Computed values

Cs2WO2S2 in C2/c, -0.75% isotropic strain within the (001) plane
functional: r²SCAN+rVV10+SOC
atomic volume: 27.3 Å3/atom

Rh3Ag in Cmmm
functional: PET-OMAD-S (machine-learned potential)
atomic volume: 14.1 Å3/atom

OsB in Immm
functional: r²SCAN+SOC
atomic volume: 10.5 Å3/atom

B4N2PAs in P3m1, under an applied pressure of 12 GPa
functional: PET-OMat-S (machine-learned potential)
atomic volume: 8.8 Å3/atom

NiSbO2 in C222_1
functional: MACE-MPA-0 (machine-learned potential)
remark: doubtful: it relaxed to a cell whose proportions differ from the given one's by over 8%
atomic volume: 16.0 Å3/atom

MgPtSi in F-43m
functional: HSE12
atomic volume: 17.3 Å3/atom

Au3N in Pm-3m
functional: HSE06
atomic volume: 19.6 Å3/atom

Pd2AgS3 in P-3m1
functional: optB88-vdW
atomic volume: 18.5 Å3/atom

Ga2NP in P3m1, +1.2% isotropic strain within the (10-10) plane
functional: PET-OMat-S (machine-learned potential)
atomic volume: 16.4 Å3/atom

PtAgCu2 in I4/mmm
functional: PBEsol
atomic volume: 13.6 Å3/atom

Cs2SnS2O8 in R-3m
functional: r2SCAN
atomic volume: 16.6 Å3/atom

Au4Sc in I4/m
functional: PBEsol
atomic volume: 17.2 Å3/atom

AuAlSe2 in I-42d
functional: PET-OMAD-S (machine-learned potential)
atomic volume: 23.9 Å3/atom

In5Al2AsSb6 in R3m
functional: HSE03
atomic volume: 32.5 Å3/atom

NbZn2Si in P4/mmm
functional: rMS-RPBEl
atomic volume: 14.6 Å3/atom

Sc3Zn2Ga in P-3m1
functional: HSE06
atomic volume: 18.8 Å3/atom

Mg3BN3 in P4/mmm
functional: PBEsol
atomic volume: 10.6 Å3/atom
expt.: Mg3BN3 (P63/mmc): volume = 12.46 Å³/atom (diffraction)

K2PdO2 in Immm
functional: SevenNet-l3i5+D3(BJ) (machine-learned potential)
atomic volume: 16.3 Å3/atom

Sc4CuAg3 in Im-3m
functional: PBEsol
atomic volume: 18.7 Å3/atom

ordered AlTe0.5Se0.5 in C2
functional: HISS
atomic volume: 22.3 Å3/atom

Rb2CuAuC4 in Pmmm, at 1 GPa
functional: Hartree-Fock+SOC
atomic volume: 28.2 Å3/atom

ZnGeTeO6 in P312
functional: PBEsol
atomic volume: 10.8 Å3/atom

Ti4TaV3Mn2 in Amm2, +1% uniaxial strain parallel to [100]
functional: r²SCAN+SOC
atomic volume: 14.5 Å3/atom

ordered Ga0.4Al0.6P0.6As0.4 in R3m
functional: r2SCAN
atomic volume: 21.4 Å3/atom

ordered Sn0.5Si0.125Ge0.375 in Cm, +1% uniaxial strain parallel to [001]
functional: r2SCAN
atomic volume: 28.5 Å3/atom

Bi7SbSe12 in Pm
functional: r²SCAN+D3(BJ)
atomic volume: 28.3 Å3/atom

ordered Sr0.25Ca0.75S in P4/mmm
functional: PET-OMat-S (machine-learned potential)
atomic volume: 24.6 Å3/atom

Hf2GeAs3 in P-4m2
functional: LAK
atomic volume: 19.1 Å3/atom

Bi2InSbSe6 in Pm
functional: r²SCAN+D3(BJ)-ATM
atomic volume: 29.0 Å3/atom

IrIn6 in P4/mmm, -2% isotropic strain within the (001) plane
functional: HSE06
atomic volume: 23.6 Å3/atom

CrAl2Ga2 in Fmmm
functional: r2SCAN
atomic volume: 17.8 Å3/atom

SrAs2 in P21/m
functional: PET-OMat-S (machine-learned potential)
atomic volume: 26.4 Å3/atom